DFT results

When NbCr₃Al₂C₂ [P3m1, No. 156] is calculated with r2SCAN, the density of states within about 0.2 eV of the Fermi energy is 0.640 states/eV per atom, the Hill shear modulus is 136.9 GPa, the modulus of elasticity (Hill average) is 332.5 GPa, the elastic tensor component C11 is 367.0 GPa, the elastic tensor component C12 is 92.18 GPa and the elastic tensor component C13 is 118.9 GPa.
We ran PET-OMat-S+D3(BJ) (machine-learned potential) on triclinic CaGe₂O₅ and found that its atomic volume is 11.6 Å³/atom. In experiments on it, the volume is 11.35 Å³/atom (diffraction).
When Ca₂PdGa₃Al₄ [P4̄m2, No. 115] is calculated with HSE06, the atomic volume is 19.7 Å³/atom.
When NbMn₈Ni₃ [P3m1, No. 156] is calculated with r2SCAN (remark: doubtful), the wavenumber of the lowest-lying optical phonon at the Brillouin zone centre (negative if imaginary) is -49.32 cm⁻¹.
When Ba2CdSeO6 [Fm-3m] (on the lattice of Ba2MgSeO6) is calculated with r2SCAN, the calculated lowest direct bandgap is 1.135 eV.
We ran PBEsol on Sr₃Al₂O₆ [I4/mmm, No. 139] (biaxial ε∥ = +2.4%, (100) plane) and found that its harmonic mean of the directional hole effective masses is 1.075 m0, its energy relative to the unstrained structure is 7.580 meV atom⁻¹ and its mean in-plane stress σ∥ (positive = tensile) is 3.836 GPa.
We ran r2SCAN on CaMgAg₂Au₃ [C2, No. 5] and found that its enthalpy of formation is -0.48 eV atom⁻¹.
When Hf₃SeTe₅ [P3m1, No. 156] is calculated with HSE12s, the density of states within about 0.2 eV of the Fermi energy is 0.145 states/eV per atom.
We ran SevenNet-0+D3(BJ) (machine-learned potential) on Cd₄ZnHgSe₆ [P1, No. 1] and found that its Hill shear modulus is 11.10 GPa, its modulus of elasticity (Hill average) is 31.02 GPa, its polycrystalline Poisson's ratio ν (Hill average) is 0.398, its longitudinal sound velocity vl (polycrystalline) is 3.323 km/s, its vt (polycrystal) is 1.369 km/s and its Debye temperature ΘD from the average sound velocity is 152.3 K.
When PdSiSe [Pca2₁, No. 29] is calculated with HSE12, the calculated energy gap is 0.53 eV.
When ScZnIn₂ [P4/mmm, No. 123] is calculated with r2SCAN, the atomic volume is 20.3 Å³/atom.
We ran r2SCAN on Na₅Co₂S₄Br [I4mm, No. 107] and found that its net spin moment is 0.00 μB/atom.